Calculated properties

At the SevenNet-l3i5 (machine-learned potential) level, Ni4Co (R-3m) (-1.2% axial strain in the [0001] direction) shows a V/N of 10.7 A^3/atom.
According to MACE-MPA-0 (machine-learned potential), NaPb4Ta3O12 (Im-3m) has a V/N of 14.1 A^3/atom.
According to PBEsol, Cu4Al3 (I4/mmm) (+1% axial strain in the [001] direction) has a V/N of 12.8 A^3/atom.
At the r2SCAN level, YLaO2Te (I4mm) shows a V/N of 20.8 A^3/atom.
According to r2SCAN+D3(BJ), BiAsTe3 (C2/m) has a V/N of 32.0 A^3/atom.
At the r2SCAN level, VMo3WC5 (Amm2) (-2% axial strain in the [001] direction) shows a V/N of 10.1 A^3/atom.
At the rigid-ion Morse (force field) level, Sr2Zr3O8 (C2/m) (at 12 GPa) shows a V/N of 14.4 A^3/atom.
According to r2SCAN, lanthanum zirconate pyrochlore has a V/N of 14.4 A^3/atom. Experiment gives it a volume of 14.35 Å³/atom (diffraction).
At the r2SCAN level, chalcopyrite-type CuPN2 (+2.4% equibiaxial strain in (001)) shows a V/N of 9.8 A^3/atom.
According to SOGGA, BaSrPt (P4/nmm) has a V/N of 32.5 A^3/atom.
According to PBEsol, VCsBr6 (F-43m) has a V/N of 35.0 A^3/atom.
According to PET-OMat-S (machine-learned potential), AlCo5Si4 (P4/mmm) has a V/N of 11.0 A^3/atom.
At the PET-OMat-S (machine-learned potential) level, PbCu2Te3 (Imm2) shows a V/N of 30.3 A^3/atom.
According to rev-vdW-DF2, dicyanogen (Pbca) (+1% equibiaxial strain in (001)) has a V/N of 16.5 A^3/atom.
According to HSE06+D3(BJ), W3NbSe7Te (P3m1) (+3% axial strain in the [1-100] direction) has a V/N of 20.0 A^3/atom.
According to PBEsol, AlCaNO (Pca21) has a V/N of 13.1 A^3/atom.
At the PBEsol level, CuAu3Sc4 (P4/mmm) (-0.75% equibiaxial strain in (001)) shows a V/N of 18.2 A^3/atom.
At the PBEsol+SOC level, PoCl2 (P4/mmm) (started as Pmmm) (remark: doubtful: it relaxed to a cell whose proportions differ from the given one's by over 8%) shows a V/N of 28.3 A^3/atom. Experiment gives PoCl2 (Pmmm) a volume of 23.77 Å³/atom (diffraction).
At the HSE06 level, RbLiGeF6 (P312) (+3% biaxial strain in the (11-20) plane) shows a V/N of 16.4 A^3/atom.
At the N12 level, cadmium zirconate (R-3c) shows a V/N of 12.7 A^3/atom.
At the PET-OMat-S (machine-learned potential) level, Hf3Zr3PtCu (R3) shows a V/N of 20.0 A^3/atom.
According to PBEsol, Hf4CO (Pmmm) has a V/N of 15.5 A^3/atom.
At the vdW-DF-C09 level, NaCl-type tin antimonide shows a V/N of 29.1 A^3/atom. In experiments on it, the volume is 28.79 Å³/atom (diffraction).
At the PBEsol level, AlNi2Ti (P4/mmm) shows a V/N of 12.6 A^3/atom.